Computed values

[GGA-PBE] D022 VNi3: density = 8.39 g/cm³, energy above competing phases = -48 meV/atom, cohesive energy = 5.16 eV/atom, states at Fermi level = 0.63 per eV per atom
[r²SCAN] NbMnAs (space group Pnma): formation energy = -0.53 eV per atom
[r2SCAN+rVV10] monoclinic Ca2Mn3O8 (space group #12): volume = 11.3 Å³ per atom [measured: volume = 11.53 Å³/atom (diffraction)]
[r²SCAN] tetragonal MnF4 (space group #139): volume = 11.5 Å³ per atom
[PBE+U] rhombohedral Ba3MnTc2O9 (space group #166): volume = 14.1 Å³ per atom
[r²SCAN] Rb2SnH6 (space group Fm-3m): net magnetic moment = 0.00 μB per atom
[r²SCAN] orthorhombic EuHfO3 (space group #74) (remark: the magnetic order is undecided): net magnetic moment = 1.40 μB per atom
[r2SCAN+rVV10] NaLaS2 (space group R3m): volume = 25.4 Å³ per atom
[GGA-PBE] CuInS2 (space group Pna21): formation energy = -0.49 eV per atom [measured: CuInS2 (I-42d): formation enthalpy = -221.7 kJ/mol]
[r2SCAN+U+rVV10] orthorhombic CrTaO4 (space group #65): formation energy = -2.84 eV per atom
[r²SCAN] hexagonal V2PtC (space group #194): bulk modulus = 259 GPa
[HSE] Y2NCl3 (space group P21/m): net magnetic moment = 0.00 μB per atom